Simulation summary

Within HSE06, Mg2ZnS3 (Cmc21) is found to have a calculated least direct gap of 4.23 eV.
RaCu2O2 (I41/amd) was studied in HSE06, where its calculated least direct gap equals 2.60 eV and its calculated band gap with spin-orbit coupling equals 2.57 eV.
β-K2SO4-type Cs2SeO4 was studied in HSE06, where its calculated least direct gap equals 6.21 eV and its calculated band gap with spin-orbit coupling equals 6.19 eV.
La2CrO6 (C2/c) was studied in HSE06, where its calculated least direct gap equals 3.24 eV. Experiment gives it a band gap of 2.39 eV (powder, diffuse reflectance absorption edge).